rock-salt RbI (Fm-3m); rev-vdW-DF2; mean electron effective mass: 0.31 m_e; vs measured: electron mass = 0.72 m_e (polaron mass, cyclotron resonance)
PbSc3C (Pm-3m); DFT-LDA; lowest optical phonon at the zone centre (negative if imaginary): 129.0 cm⁻¹
rock-salt ScN (Fm-3m); r2SCAN meta-GGA; volume: 11.4 Å³/atom; vs measured: volume = 10.94 Å³/atom (diffraction)
PbCdO3 (R-3c); MACE-MPA-0 (machine-learned potential) (remark: doubtful: the cell is unstable against strain in DFT); elastic constant C11: 39.54 GPa; elastic constant C12: 229.4 GPa; elastic constant C13: 56.41 GPa; elastic constant C33: 85.96 GPa; elastic constant C44: 11.21 GPa